First-principles data

AgMg3Ca2As4 in P-3m1
functional: DFT (r2SCAN)
shear modulus: 30 GPa
Young's modulus: 76 GPa

Ti8Li3B18 in P-6m2
functional: r²SCAN+rVV10
energy of formation: -0.96 eV/atom

K4Hf3Ti9N16 in P4mm
functional: DFT (r2SCAN)
density: 5.44 g/cm³
energy above competing phases: 61 meV/atom
cohesive energy: 5.96 eV/atom
states at Fermi level: 0.20 per eV per atom

ZnMg3N2F2 in Imm2
functional: hybrid DFT (HSE06)
theoretical band gap: 2.86 eV

MgSe in P6_3/mmc
functional: a hybrid's calculation of manganese's light (HSE06 ΔSCF on r²SCAN+U's structure, scaled to measurement)
energy of Mn²⁺'s emission: 1.83 eV

InCsSb in C2/m
functional: hybrid DFT (HSE06)
theoretical least direct gap: 1.01 eV
theoretical band gap with spin-orbit coupling: 0.66 eV

Hf5Sc18LaN24 in I4/mmm
functional: DFT (PBEsol)
density: 6.58 g/cm³
energy above competing phases: 44 meV/atom
states at Fermi level: 0.13 per eV per atom

LiCuBeSnS4 in I-4
functional: hybrid DFT (HSE06)
theoretical least direct gap: 2.63 eV
density: 3.57 g/cm³
energy above competing phases: 1 meV/atom

Ni14Ca2B in P4_2/mnm
functional: DFT (r2SCAN)
volume: 12.3 Å³/atom

CuLi2As in F-43m
functional: an optimally tuned hybrid (PBE-based, with a spin-orbit correction)
theoretical excess of the least direct gap over the band gap, by the optimally tuned hybrid: 0.00 eV

Na7EuBe8SiO32As7(001) surface in C2
functional: DFT (r2SCAN)
remark: perhaps lowered by a distortion
surface energy: 1.09 J/m2

BeNi2Si2 in P-3m1
functional: DFT (r2SCAN)
volume: 11.2 Å³/atom

Na2WO4 in Fd-3m, (100) surface, another cut
functional: DFT (r2SCAN)
remark: may be polar
surface energy: 1.40 J/m2

Al2MgSiP4 in Pmn2_1
functional: r²SCAN+rVV10
energy of formation: -0.61 eV/atom

Mg7Ca8Ba8SiP16 in Pm
functional: LAK
volume: 26.8 Å³/atom

GeNb2O6 in Cc
functional: DFT (r2SCAN)
net moment: 0.00 μB/atom

Os5Ti4Ge(120) surface in P4/m
functional: DFT (r2SCAN)
work function: 4.42 eV

Zr6Sn16TaMoO48 in P-31m
functional: DFT (r2SCAN)
remark: the magnetic order is undecided
largest atomic moment: 1.77 μB
magnetisation: 0.04 T
lead of parallel spins over the best other order: 0.0 meV per magnetic atom

MgB2C2 in Cmce
functional: DFT (r2SCAN)
energy of formation: -0.23 eV/atom

PtS in P42/mmc
functional: r²SCAN+rVV10
shear modulus: 34 GPa
Young's modulus: 94.8 GPa

Al5Sc4YLa5SiO23N in P1
functional: hybrid DFT (HSE06)
volume: 12.6 Å³/atom

Al7Cu24Sb in Imm2
functional: DFT (r2SCAN)
volume: 12.3 Å³/atom

BiO2 in C2/c
functional: G0W0 with spin-orbit coupling
theoretical band gap: 2.52 eV
measured: band gap 2.0 eV (powder)

Ti5Cu2O11 in C2/m
functional: r²SCAN+U
energy of formation: -2.78 eV/atom